First-principles data

crystal  space group  method  result  observed
kagome metal Bi₅CsTi₃  -  vdW-DF2, Reuss's bound, as under hydrostatic pressure  compression modulus 18 GPa  -
Cu₂Rb₂S₄Ti  P4₂/mcm  DFT (r2SCAN)  enthalpy of formation -1.24 eV/atom  -
NbSe₃  P2₁/m  vdW-DF2  cell volume per atom 24.8 Å3/atom  volume = 21.39 Å³/atom (diffraction)
Ba₂ClCsS₄Sn  P2₁/c  r2SCAN+D3  cell length a 9.988 Å; unit-cell edge length b 8.840 Å; c-axis lattice parameter 12.561 Å; angle β between lattice vectors a and c 90.78 °  -
L12 Pd₃Y  Pm3̄m  DFT (LDA)  enthalpy of formation -0.89 eV/atom  formation enthalpy = -316 kJ/mol (give or take 0.067, by direct synthesis calorimetry)
TiBr2  P-3m1  optB88-vdW  μ_spin(Ti) 1.36 μB  -
monoclinic Li2ZrO3  C2/c  rVV10  enthalpy of formation -2.92 eV/atom  formation enthalpy = -1777 kJ/mol (298.15 K, isoperibol solution calorimetry)
cubic O₂Th  -  MACE-MPA-0 (a learned potential that was trained on PBE), at its own relaxed structure and not DFT's  cell volume per atom 14.7 Å3/atom  volume = 14.57 Å³/atom (diffraction)